Computed values

Compound; Space group; System; Theory; Remark; Result; measured
trigonal Te; P3121; -; DFT-PBE; -; cell volume per atom 34.6 Å³/atom; volume = 33.99 Å³/atom (diffraction)
MoGeSi; I4mm; (110) surface, 6.9 Å film; DFT-PBEsol; -; "average nearest-neighbour interatomic distance 2.564 angstrom; extent of the slab's atomic coordinates along the surface normal 4.838 angstrom; shortest interatomic distance 2.510 angstrom"; -
PdNi(112̄0) surface; P6̄m2; film thickness 4.1 Å; PET-OMat-S (machine-learned potential); -; γ_surf 1.66 J/m2; -
B2 CoTi; Pm-3m; (110) surface, 10.5 Å film; DFT-r2SCAN; doubtful; electron work function 4.16 eV; -
HfZr2N3; P-3m1; neutral Hf vacancy, 24-atom cell, from the pure elements; LAK; doubtful: it includes the strain energy of another functional's geometry; ΔE_f 1.60 eV; -
W₄As₄I₃Br; Pm; -; DFT (LDA); doubtful: it includes the strain energy of another functional's geometry; ΔH_f 0.02 eV atom⁻¹; -
Cu₂CoO₃(100) surface; Pmmn; film thickness 5.7 Å; DFT-PBE; not the ground state; "electronic DOS in a window of about ±0.2 eV centered on the Fermi energy 0.665 states/eV per atom; near-E_F spin polarization -1.57 %; largest local magnetic moment (spin contribution) 1.903 Bohr magnetons"; -
wurtzite BP; P63mc; -; GFN1-xTB (tight binding); -; "calculated maximum gap around the Fermi energy 2.570 eV; calculated gap between the highest occupied and lowest unoccupied levels 2.570 eV"; BP (F-43m): band gap = 2.0 eV (298 K)
MoPt2-type VNi₂(010) surface; -; film thickness 7.0 Å; DFT (LDA); -; γ_surf 3.69 J/m2; -
La₂Sb(100) surface; I4/mmm; film thickness 9.1 Å; DFT-PBE; -; electronic DOS in a window of about ±0.2 eV centered on the Fermi energy 1.259 states/eV per atom; -
lithium bismuthate; R3̄c; -; DFT-r2SCAN; -; cell volume per atom 12.0 Å³/atom; -
γ-yttrium disilicate; P2₁/c; -; HSE06@PBE; -; calculated band gap 6.83 eV; -
InGaAlAs₃(100) surface; Imm2; film thickness 10.3 Å; HSE06@PBE; -; calculated band gap 1.26 eV; -
NbSSe; P6̄m2; neutral missing Nb atom (next to 6 S), 24-atom supercell; DFT (LDA); -; electronic DOS in a window of about ±0.4 eV centered on the Fermi energy 0.628 states/eV per atom; -
vanadium nitride; P6₃/mmc; O-on-N substitution, O doping level: 25%; DFT-r2SCAN; -; "a 2.757 angstrom; lattice constant c 5.226 angstrom; average distance from the impurity site to the 6 nearest atoms 2.111 angstrom; relative change in volume per atom 1.297 %"; -
3R-gallium selenide; -; 2D sheet, 3-layer-thick film; DFT (LDA); doubtful; electron affinity χ 4.49 eV; GaSe (phase not stated): electron affinity = 3.35 eV
Sb2Te3; R-3m; neutral Li interstitial, 35-atom cell; PBE+D3(BJ); -; largest host-atom relaxation distance 0.165 angstrom; -
3R-tungsten disulfide; -; 2D sheet, thickness 1 layer; PBE+D3(BJ); -; electron affinity χ 3.77 eV; -
InScO₃; R3c; -; DFT-r2SCAN; -; "Hill shear modulus 76.14 GPa; E_Hill 200.5 GPa; c11 308.5 GPa; c12 157.2 GPa; c13 121.4 GPa; c33 244.6 GPa"; -
ScHfSi; P63/mmc; -; RPBE; -; calculated band gap 0.00 eV; -
CdHgZnS₃(112̄0) surface; P3m1; film thickness 4.0 Å; DFT-PBE; -; ionization energy 5.93 eV; -
Ga₂AlAs₂Sb; Pmn2₁; -; HSE06@PBE; -; "calculated maximum gap around the Fermi energy 1.299 eV; calculated gap between the highest occupied and lowest unoccupied levels 1.299 eV"; -
InGaS3; R32; (10-10) surface, 3.7 Å film; HSE06@PBE; -; electron affinity χ 4.12 eV; -
Sn2Si3C2Ge3; P1; B substituting for C (next to 1 Si), 1 in 6; DFT-r2SCAN; -; electronic DOS in a window of about ±0.4 eV centered on the Fermi energy 0.091 states/eV per atom; -